{"formula": "Gd2Au2Pb", "sg": "P4/mbm, #127", "xc": "PBE+U", "magnetic moment [μB/atom]": 2.91}
{"formula": "YMn3Nb3Ge6", "sg": "P6mm", "case": "-0.8% biaxial strain in the (0001) plane", "xc": "optB86b-vdW", "magnetic moment [μB/atom]": 0.44}
{"formula": "Sr2TiRuO6", "sg": "I4/m, #87", "case": "ε_biax = +1% in the (001) plane, all other strains zero", "xc": "DFT-PBE", "magnetic moment [μB/atom]": 0.20}
{"formula": "ordered MnSe0.5Te0.5", "sg": "C222, #21", "case": "ε_[001] = +2%, uniaxial", "xc": "DFT-r2SCAN", "magnetic moment [μB/atom]": 0.00}
{"formula": "Na2FeCdAs2", "sg": "P-4m2, #115", "case": "↑↓↑↓ spin stacking of (110) planes", "xc": "DFT-PBE", "magnetic moment [μB/atom]": 0.00}
{"formula": "FeSe", "sg": "P63/mmc, #194", "case": "ε_[1-100] = +0.75%, uniaxial", "xc": "DFT-PBEsol", "magnetic moment [μB/atom]": 0.91}
{"formula": "WMn3Co4P4", "sg": "Pm", "case": "+2.25% biaxial strain in the (100) plane, other dimensions held", "xc": "DFT-PBEsol", "magnetic moment [μB/atom]": 0.86}
{"formula": "CoPtNi", "sg": "Imm2, #44", "xc": "DFT (LDA)", "magnetic moment [μB/atom]": 0.90}
{"formula": "TaTiV2O8", "sg": "Cm, #8", "case": "-1% isotropic strain within the (001) plane", "xc": "DFT-PBEsol", "magnetic moment [μB/atom]": 0.25}
{"formula": "KCdFeF6", "sg": "Imma, #74", "xc": "PBE+U", "magnetic moment [μB/atom]": 0.00}
{"formula": "SrRuO3", "sg": "I4/mcm, #140", "case": "ε_[100] = +0.75%, uniaxial", "xc": "DFT-PBEsol", "magnetic moment [μB/atom]": 0.32, "experimental value": "unstrained SrRuO3 (orthorhombic distorted perovskite (GdFeO3 type), Pnma): saturation moment per atom = 0.28 μB (high-field magnetization)"}
{"formula": "BaNiF4", "sg": "Cmc21, #36", "case": "+1.5% [100] uniaxial strain, lateral dimensions fixed", "xc": "DFT-PBEsol", "magnetic moment [μB/atom]": 0.33}
{"formula": "Zr2FeSe2S2", "sg": "Cm, #8", "case": "ε_biax = +1% in the (001) plane, all other strains zero", "xc": "DFT (LDA)", "magnetic moment [μB/atom]": 0.29}
{"formula": "CuScAsCl", "sg": "R3m", "xc": "PBE+D3(BJ)", "magnetic moment [μB/atom]": 0.14}
{"formula": "Pb2FeNbO6", "sg": "P4/mmm, #123", "xc": "DFT (LDA)", "magnetic moment [μB/atom]": 0.32}
{"formula": "PdNi2", "sg": "P-3m1, #164", "xc": "DFT-r2SCAN", "magnetic moment [μB/atom]": 0.63}
{"formula": "SnReS2Se2", "sg": "P3m1, #156", "xc": "DFT (LDA)", "magnetic moment [μB/atom]": 0.12}
{"formula": "monoclinic MnSb2S4", "sg": "C2/m", "case": "-1.5% biaxial strain in the (001) plane", "xc": "DFT-r2SCAN", "magnetic moment [μB/atom]": 0.71}
{"formula": "BaMnCoAs2", "sg": "I-4m2", "xc": "DFT-PBE", "remark": "doubtful", "magnetic moment [μB/atom]": 0.37}
{"formula": "Ba2CuS3", "sg": "P-6, #174", "xc": "DFT-PBEsol", "magnetic moment [μB/atom]": 0.07}
{"formula": "Bi2FeScO6", "sg": "R3, #146", "xc": "LDA+U", "magnetic moment [μB/atom]": 0.50}
{"formula": "Gd4ScRu24", "sg": "I-43m, #217", "xc": "PBE+U", "magnetic moment [μB/atom]": 0.97}
{"formula": "ordered MnSi0.25Ge0.75", "sg": "R3, #146", "case": "+3% isotropic strain within the (11-20) plane", "xc": "DFT-PBE", "magnetic moment [μB/atom]": 0.99}
{"formula": "Ce2RuBiO6", "sg": "P4/mmm, #123", "xc": "DFT-PBEsol", "remark": "doubtful", "magnetic moment [μB/atom]": 0.13}